Computed values

Q: What does rigid-ion Morse (force field) give for rutile SnO2 [P42/mnm] (at 8 GPa)?
A: The V/N is 12 A^3/atom.
As measured, SnO2 (P42/mnm) at ambient pressure has a volume of 11.91 Å³/atom (diffraction).

Task: estimate the DFT-r2SCAN result for tetragonal Bi1 Nb1 O6 Sr2 [P4/mmm, #123].
Answer: V/N 15 A^3/atom

Task: estimate the DFT-PBEsol result for orthorhombic Ca1 I2 [Pnnm, #58] (+1.6% uniaxial strain parallel to [010]).
Answer: V/N 40 A^3/atom

Q: What does DFT-PBEsol give for rock salt LiI?
A: The V/N is 26 A^3/atom.
In the lab, LiI (Fm-3m) shows a volume of 27.00 Å³/atom (diffraction).

Q: What does DFT-PBEsol give for GeSi4 [R3m]?
A: The V/N is 21 A^3/atom.

Q: What does DFT (LDA) give for rhombohedral Sb (-2.25% uniaxial strain parallel to [1-100])?
A: The V/N is 29 A^3/atom.
In experiments on unstrained Sb (R-3m), the volume is 29.99 Å³/atom (78 K, diffraction).

Task: estimate the PET-MAD-S 1.6+D3(BJ) (machine-learned potential) result for spinel MgGa2O4 [Fd-3m] (+4.5% biaxial strain in the (001) plane).
Answer: V/N 11 A^3/atom

Q: What does PET-OMAD-S (machine-learned potential) give for monoclinic C1 O2 [C2/c, #15]?
A: The V/N is 8 A^3/atom.
Experiment gives C1 O2 (Pa-3) a volume of 14.82 Å³/atom (150 K, diffraction).

Q: What does DFT-PBEsol give for zinc blende HfN?
A: The V/N is 14 A^3/atom.
Experimentally, HfN (Fm-3m) has a volume of 11.53 Å³/atom (diffraction).

Q: What does SevenNet-l3i5 (machine-learned potential) give for hexagonal Al3 C6 Zr4 [P6₃/mmc, #194] (pressure: 5 GPa)?
A: The V/N is 12 A^3/atom.

Task: estimate the DFT (LDA) result for ZnGd [Pm-3m].
Answer: V/N 21 A^3/atom
In experiments on it, the volume is 23.68 Å³/atom (diffraction).

Task: estimate the DFT-PBE result for Pb2MoWO8 [I-4].
Answer: V/N 16 A^3/atom